Simulation summary

compound & space group & case & method & remark & result & observed \\
\hline
AlTe & Fm-3m, cubic & -0.75% uniaxial strain along [001] & hybrid DFT (HSE06) & without LO-TO splitting & highest zone-center phonon 154 cm⁻¹ & - \\
ScAgGa & P-6m2, hexagonal & - & hybrid DFT (HSE06) & - & volume 18.7 Å³ per atom & - \\
Ti2Cd & I4/mmm, tetragonal & on the lattice of Ti2Zn & DFT (PBEsol) & - & theoretical band gap 0.00 eV & - \\
CdP2 & P-3m1, trigonal & - & r2SCAN+rVV10 & without LO-TO splitting & highest zone-center phonon 543 cm⁻¹ & CdP2 (P43212): highest zone-centre phonon 465.7 cm⁻¹ (single crystal, infrared reflectance) \\